- CuIn4Sb (C2/m): HISS+SOC mean density of states in a window of roughly ±0.2 eV centred on EF 0.342 states/eV per atom
- AlB2-type TaB2: LDA (VWN) calculated VBM–CBM gap 0.00 eV; vs experiment: band gap = 0 eV (metallic, no gap)
- FeAs2 (I4/mcm, #140): HSE06 hybrid DFT cell volume per atom 13.8 Å³/atom; vs experiment: FeAs2 (Pnnm): volume = 15.19 Å³/atom (diffraction)
- ZnCdTe2 (Pmn21, #31): SOGGA11 average high-frequency dielectric constant 6.506, mean long-wavelength refractive index 2.551